DFT results

When Cd0.8Zn0.2O (alloy, Fm-3m) is measured, the optical gap is 2.52 eV (film, Optical gap). According to HSE, Cd4ZnO5 in R3m has a calculated direct band gap of 1.073 eV and a directionally averaged hole effective mass (harmonic mean) of 0.549 m0.

According to HSE03, Au1 La1 S2(010) surface in C2/m, monoclinic (6.9 Å thick) has a calculated direct band gap of 2.209 eV.

At the HSE level, Li2AgAsS4 in I-42m shows a calculated direct band gap of 3.042 eV and a directionally averaged hole effective mass (harmonic mean) of 1.239 m0.

According to GGA-PBEsol, the (100) surface of KPdH in Cmcm (10.9 Å film) has a calculated direct band gap of 0.590 eV.

According to HSE, Cu2 O2 S2 Sr2 Zn1 in I4/mmm, tetragonal has a calculated direct band gap of 2.371 eV.

According to HSE, Cs2 Sn1 Te4 Zn2(010) surface in C2/m, monoclinic (9.0 Å thick) has a calculated direct band gap of 1.716 eV.

At the vdW-DF level, a 2D form of Pd3 S8 V2 in P-3m1, trigonal (thickness of 3 layers) shows a calculated direct band gap of 1.478 eV.

According to HSE, Ag2 Mg1 S4 Si1(100) surface in I-42m, tetragonal (11.0 Å thick) has a calculated direct band gap of 2.762 eV.

At the r2SCAN+D3(BJ)-ATM level, As2 Hg1 K2 Na2(11-20) surface in R-3m, rhombohedral (13.3 Å thick) shows a calculated direct band gap of 0.824 eV.

According to GGA-PBEsol, ordered InP0.6Sb0.4 in C2, monoclinic (remark: doubtful: the gap is so narrow that the bands may be crossed or inverted) has a calculated direct band gap of 0.075 eV.

At the LDA level, the (100) surface of RbMgSb in P4/nmm (7.3 Å film) shows a calculated direct band gap of 0.724 eV.

At the HSE level, the (101) surface of BaPbCl4 in P4/mmm (16.3 Å film) shows a calculated direct band gap of 4.562 eV.

According to HSE, C2 Cs1 N5(001) surface in C2/c, monoclinic (12.0 Å thick) has a calculated direct band gap of 5.944 eV.

According to HSEsol, Al1 As1 Ca2 Ge1 in P21/m, monoclinic has a calculated direct band gap of 0.382 eV.

At the r2SCAN+D3(BJ) level, a sheet of BiSbTe3 in P21/m (1 layer) shows a calculated direct band gap of 1.208 eV.

According to HSE, the (110) surface of KNa4I5 in I4/mmm (9.8 Å film) has a calculated direct band gap of 4.702 eV.